{"compound": "open-framework silicon (Si24)", "system": "uniaxial ε_[010] = +1.6%, ε_⊥ = 0", "method": "DFT (r2SCAN)", "remark": "without LO-TO splitting", "ω_max(Γ) [cm⁻¹]": 519, "observed": "unstrained Si (diamond, Fd-3m): highest zone-centre phonon 519.5 cm⁻¹ (Raman)"}
{"compound": "Cd₂BeSeTe₂", "space_group": "Imm2", "method": "DFT (PBEsol)", "remark": "without LO-TO splitting", "ω_max(Γ) [cm⁻¹]": 435}
{"compound": "alpha-ThSi2-type lanthanum disilicide", "space_group": "I4₁/amd", "method": "GAM", "remark": "doubtful: it relaxed to a cell whose proportions differ from the given one's by over 8%; without LO-TO splitting", "ω_max(Γ) [cm⁻¹]": 448}
{"compound": "AgBiOSe", "space_group": "P4/nmm", "method": "DFT (r2SCAN)", "remark": "without LO-TO splitting", "ω_max(Γ) [cm⁻¹]": 411}
{"compound": "Sr₂MgPbTe₄", "space_group": "P2/m", "method": "DFT (PBEsol)", "remark": "without LO-TO splitting", "ω_max(Γ) [cm⁻¹]": 178}
{"compound": "In3Al2As5", "space_group": "R3m", "system": "+3% uniaxial strain along [0001]", "method": "DFT (PBEsol)", "remark": "without LO-TO splitting", "ω_max(Γ) [cm⁻¹]": 344}
{"compound": "Sr₂NiO₂F₂", "space_group": "I4/mmm", "method": "WC", "remark": "without LO-TO splitting", "ω_max(Γ) [cm⁻¹]": 496}
{"compound": "ordered Mg₀.₄Cd₀.₂Zn₀.₄Se", "space_group": "R3m", "system": "lattice fixed to that of Mg₂CdZn₂S₅", "method": "DFT (r2SCAN)", "remark": "without LO-TO splitting", "ω_max(Γ) [cm⁻¹]": 391}
{"compound": "SrNa₂SiS₃Se", "space_group": "P1", "system": "lattice fixed to that of SrAg₂SiS₃Se", "method": "DFT (PBEsol)", "remark": "without LO-TO splitting", "ω_max(Γ) [cm⁻¹]": 492}
{"compound": "Zr₂Ti₃VO₂", "space_group": "Imm2", "system": "-3.6% [010] uniaxial strain", "method": "PET-MAD-S 1.6 (machine-learned potential)", "remark": "without LO-TO splitting", "ω_max(Γ) [cm⁻¹]": 533}
{"compound": "nickel monosilicide", "space_group": "Pmmn", "method": "DFT (r2SCAN)", "remark": "without LO-TO splitting", "ω_max(Γ) [cm⁻¹]": 364, "observed": "NiSi (Pnma): highest zone-centre phonon 398 cm⁻¹ (film, Raman scattering at room temperature)"}
{"compound": "Co₂Al₃", "space_group": "P3̄m1", "method": "MACE-MPA-0 (machine-learned potential)", "remark": "without LO-TO splitting", "ω_max(Γ) [cm⁻¹]": 346}
{"compound": "Hf₂SnS₄Se₂", "space_group": "P3̄m1", "system": "strained +3.6% in shear between [0001] and [11̄00]", "method": "rVV10", "remark": "without LO-TO splitting", "ω_max(Γ) [cm⁻¹]": 308}
{"compound": "Ni₃PdIn₄", "space_group": "Im3̄m", "method": "MACE-MPA-0 (machine-learned potential)", "remark": "without LO-TO splitting", "ω_max(Γ) [cm⁻¹]": 194}
{"compound": "pyroxene-type BiGaO₃", "method": "DFT (PBEsol)", "remark": "without LO-TO splitting", "ω_max(Γ) [cm⁻¹]": 704}
{"compound": "InGa3Al4P8", "space_group": "R3m", "method": "PET-OMat-S (machine-learned potential)", "remark": "without LO-TO splitting", "ω_max(Γ) [cm⁻¹]": 456}
{"compound": "Hf₂SnPtS₈", "space_group": "P3m1", "method": "rVV10", "remark": "without LO-TO splitting", "ω_max(Γ) [cm⁻¹]": 341}
{"compound": "platinum trifluoride", "space_group": "R3̄c", "method": "DFT (r2SCAN)", "remark": "without LO-TO splitting", "ω_max(Γ) [cm⁻¹]": 513}
{"compound": "GaGeSb", "space_group": "R3̄m", "method": "DFT (r2SCAN)", "remark": "without LO-TO splitting", "ω_max(Γ) [cm⁻¹]": 254}
{"compound": "ordered RuAl₀.₇₅In₂.₂₅", "space_group": "P1", "system": "under biaxial strain of -1.2% in the (001) plane", "method": "DFT (r2SCAN)", "remark": "without LO-TO splitting", "ω_max(Γ) [cm⁻¹]": 364}
{"compound": "KNa2P", "space_group": "Fm-3m", "method": "DFT-LDA", "remark": "without LO-TO splitting", "ω_max(Γ) [cm⁻¹]": 175}
{"compound": "molybdenum triboride", "space_group": "R3̄m", "system": "biaxially strained by +2.4% in the (0001) plane, cell otherwise fixed", "method": "CHGNet 0.3.0 (machine-learned potential)", "remark": "without LO-TO splitting", "ω_max(Γ) [cm⁻¹]": 719}
{"compound": "scandium niobate", "space_group": "F4̄3m", "method": "r²SCAN+D3(BJ)-ATM", "remark": "without LO-TO splitting", "ω_max(Γ) [cm⁻¹]": 987}
{"compound": "FeCuN", "space_group": "P4/nmm", "system": "external pressure of 4 GPa", "method": "hybrid DFT (HSE06)", "remark": "without LO-TO splitting", "ω_max(Γ) [cm⁻¹]": 556}